Calculations on YAsTe in Pnma with the study of doping limits (r2SCAN+rVV10, against HSE06's band edges) yield an n-type pinning energy below the CBM of -0.39 eV, a p-type doping limit relative to the valence band maximum of -0.60 eV and a lower of the n-type and p-type doping limits of -0.60 eV.
With PBE0, we obtain for trigonal Ag3YLa2Ca3F18 in P3, #143 a ΔE_f of -3.54 eV/atom.
With r2SCAN meta-GGA, we obtain for neutral V_Nb in monoclinic lithium triniobate in P21/c, #14 a total magnetic moment difference (cell with one vacancy minus perfect cell) of 1 μB.
With r2SCAN+rVV10, we obtain for CaSn7(SCN)8F8 in Cm a total magnetic moment per atom of 0.00 Bohr magnetons per atom.
Calculations on an orthorhombic GaS2H(210) slab in Pna21, #33 with r2SCAN+rVV10 yield an EA (semi-local DFT) of 3.67 eV and a depth of the valence band maximum below the vacuum level in semilocal DFT of 6.63 eV.
Calculations on cubic InMoHf2 in Fm-3m, #225 with r2SCAN meta-GGA yield a shear modulus of 43 GPa and a Young's modulus of 118 GPa.
When Na2O2 (P-62m) is measured, the volume is 12.48 Å³/atom (diffraction). Calculations on Na2O2 in Immm with HSE06 hybrid DFT yield a volume per atom of 13.1 Å³/atom.
With r2SCAN meta-GGA, we obtain for a monoclinic Bi2Y2O7(21-2) slab in P21, #4 (remark: may be polar) a γ_surf of 0.83 J/m2.
Calculations on Hg3Cd8ZrSe12 in P1 with r2SCAN+rVV10 yield a crystallographic density D_x of 6.07 g cm⁻³, a formation energy with respect to competing phases of 135 meV per atom, an atomization energy per atom of 2.72 eV/atom and a Fermi-level density of states of 0.24 per eV per atom.
With G0W0 with the Bethe-Salpeter equation (from r2SCAN), we obtain for monoclinic HfGe2O6 in C2/c, #15 a theoretical E_g^opt (G0W0+BSE) of 6.14 eV, a G0W0-BSE energy of the first direct exciton of 6.17 eV and a theoretical exciton binding energy included in the optical gap of 0.81 eV.
Calculations on trigonal AlSiCN in P3m1, #156 with r2SCAN meta-GGA yield a ΔE_f of -0.93 eV/atom.
With DFT-LDA, we obtain for a hexagonal GaAuBa(0001) slab in P63/mmc, #194 a work function φ of 2.20 eV.